1. scandium aluminum nitride Sc7AlN8 in #12: SevenNet-0 (machine-learned potential) (remark: without LO-TO splitting) highest zone-center phonon frequency 687 cm-1
2. Ge7Si5 in #5: PET-MAD-S 1.6 (machine-learned potential) (remark: without LO-TO splitting) highest zone-center phonon frequency 460 cm-1
3. C11b NbSi2 in I4/mmm, -0.5% biaxial strain in the (001) plane: DFT-PBE (remark: without LO-TO splitting) highest zone-center phonon frequency 324 cm-1
4. intermetallic ThZn2 in #191, +3.6% shear strain between [1-100] and [11-20]: PET-MAD-S 1.6 (machine-learned potential) (remark: without LO-TO splitting) highest zone-center phonon frequency 180 cm-1
5. wurtzite AlP: DFT (LDA) (remark: without LO-TO splitting) highest zone-center phonon frequency 443 cm-1
6. ecandrewsite (ZnTiO3): DFT-PBEsol (remark: without LO-TO splitting) highest zone-center phonon frequency 687 cm-1
7. MgZn5Te6 in R3: MACE-MPA-0 (machine-learned potential) (remark: without LO-TO splitting) highest zone-center phonon frequency 239 cm-1
8. iridium nickel silicide IrNiSi4 in #123: DFT-PBEsol (remark: without LO-TO splitting) highest zone-center phonon frequency 425 cm-1
9. Cd3Se2Te in #156: MACE-MPA-0+D3(BJ) (machine-learned potential) (remark: without LO-TO splitting) highest zone-center phonon frequency 184 cm-1
10. MoIn2B2 in Imm2: PET-MAD-S 1.6 (machine-learned potential) (remark: without LO-TO splitting) highest zone-center phonon frequency 792 cm-1
11. tungsten sulfide WS3 in #221: PET-OMAD-S (machine-learned potential) (remark: without LO-TO splitting) highest zone-center phonon frequency 394 cm-1
12. InGaPSb in #17: MACE-MPA-0 (machine-learned potential) (remark: without LO-TO splitting) highest zone-center phonon frequency 301 cm-1
13. BN in #187, +4.5% biaxial strain in the (0001) plane, other dimensions held: r2SCAN+rVV10 (remark: without LO-TO splitting) highest zone-center phonon frequency 1133 cm-1; vs lab value: unstrained BN (hexagonal, AA' stacking, P63/mmc): highest zone-centre phonon = 1367 cm⁻¹ (infrared spectroscopy)
14. B2 RuTi in #221: PET-OMat-S (machine-learned potential) (remark: without LO-TO splitting) highest zone-center phonon frequency 214 cm-1
15. Cd2SeTe in #160: bond-order (force field) (remark: without LO-TO splitting) highest zone-center phonon frequency 215 cm-1
16. YLuP4C4 in #83: PET-MAD-S 1.6 (machine-learned potential) (remark: without LO-TO splitting) highest zone-center phonon frequency 1226 cm-1
17. Ga2PAs in #160, on the lattice of In2PAs: PET-OMat-S (machine-learned potential) (remark: without LO-TO splitting) highest zone-center phonon frequency 271 cm-1
18. indium telluride InTe in #194: PBE+D3 (remark: without LO-TO splitting) highest zone-center phonon frequency 207 cm-1
19. thallium rubidium hydride TlRbH2 in #123: vdW-DF-C09 (remark: without LO-TO splitting) highest zone-center phonon frequency 730 cm-1
20. In3BN4 in #6: SevenNet-0 (machine-learned potential) (remark: without LO-TO splitting) highest zone-center phonon frequency 873 cm-1
21. Ag5NiSn2 in Pmm2: SevenNet-l3i5 (machine-learned potential) (remark: without LO-TO splitting) highest zone-center phonon frequency 153 cm-1
22. Pb2SbNbO6 in #38: SevenNet-0 (machine-learned potential) (remark: without LO-TO splitting) highest zone-center phonon frequency 733 cm-1
23. samarium manganese silicide SmMn2Si2 in #139, -2% biaxial strain in the (001) plane: DFT-PBEsol (remark: without LO-TO splitting) highest zone-center phonon frequency 398 cm-1
24. Pb3CGe2 in #8: PET-MAD-S 1.6 (machine-learned potential) (remark: without LO-TO splitting) highest zone-center phonon frequency 447 cm-1